Q: What does DFT-LDA give for a two-dimensional (2D) nanosheet of Sc2Ge2S5 (P-3m1) (2-layer)?
A: The electron affinity (EA) is 5.14 eV.

Task: estimate the r²SCAN result for a two-dimensional (2D) nanosheet of In5GaSe6.
Answer: cell parameter a 3.986 Å, length of lattice vector b 20.74 Å, nearest-neighbor distance averaged over all atoms 2.600 Å, thickness between the outermost atoms 5.413 Å and In–neighbour distance averaged over the 4 closest atoms 2.675 Å

Q: What does DFT-LDA give for Pt6SiGe2 (P-6)?
A: The mean density of states in a window of roughly ±0.4 eV centred on E_F is 0.232 states/eV per atom.

Task: estimate the PBEsol+D3 result for the (001) surface plane of ordered Ge0.5Si0.5O2 (P2_1/c) (t_film = 9.4 Å).
Answer: electron affinity (EA) 4.50 eV

Q: What does GGA-PBEsol give for Au3CuSn4 (C2/m)?
A: The average volume per atom is 21.5 Å³/atom.

Task: estimate the HSE result for the (11-20) surface plane of CaCd2As2 (P-3m1) (t_film = 8.7 Å).
Answer: calculated minimum direct energy gap 1.069 eV

Task: estimate the MACE-MPA-0 (machine-learned potential) result for a neutral As vacancy defect (site 1 of 3) in In3Ga3PAs5 (Pmm2) (supercell size: 24 atoms, reference: pure elements).
Answer: energy of formation 2.09 eV

Q: What does GGA-PBE give for the (001) surface plane of CoNi2Si6 (Immm) (t_film = 17.0 Å)?
A: The E_vac − E_F is 4.76 eV.

Task: estimate the LAK result for ordered InSb0.75As0.25 (P-43m).
Answer: calculated occupied-unoccupied gap 0.000 eV

Q: What does r²SCAN give for Ga incorporated on the Sn sublattice in Ag3Zn3CdSn (Pmm2) (on 1 of 4 sublattice sites)?
A: The mean density of states in a window of roughly ±0.4 eV centred on E_F is 0.268 states/eV per atom.

Task: estimate the GGA-PBEsol result for C substituting for N in rock-salt ZrN (Fm-3m) (1 in 16).
Answer: cell parameter a 4.560 Å, average nearest-neighbor distance at the 6-coordinate dopant site 2.269 Å and lattice volume change on a per-atom basis 0.496 %

In the lab, In0.75Ga0.25P (P63mc) shows a band gap of 1.6 eV (nanostructure, 10 K, photoluminescence assigned to band-to-band emission).
Q: What does PW91 give for In3GaP4 (P-43m)?
A: The calculated largest energy gap near the Fermi level is 0.847 eV and the calculated occupied-unoccupied gap is 0.847 eV.

Measurements on MgZnO2 (alloy, P63mc) find a band gap of 4.5 eV (film).
Q: What does DFT-LDA give for Cu substituting for Mg (site 1 of 3) in MgZnO2 (P3m1) (1 in 9)?
A: The calculated largest energy gap near the Fermi level is 1.078 eV and the calculated occupied-unoccupied gap is 0.000 eV.

Q: What does rSCAN give for a (010) film of PbTe (about 8 Å thick, with S for the outermost Te)?
A: The ionisation energy is 5.13 eV.

Task: estimate the GGA-PBEsol result for the (110) surface plane of B2 RuTi (t_film = 8.6 Å).
Answer: surface energy σ 2.82 J/m²

Q: What does GGA-PBE give for TiSi (Cmmm) (remark: doubtful)?
A: The average Fermi velocity is 4.344 10⁵ m/s.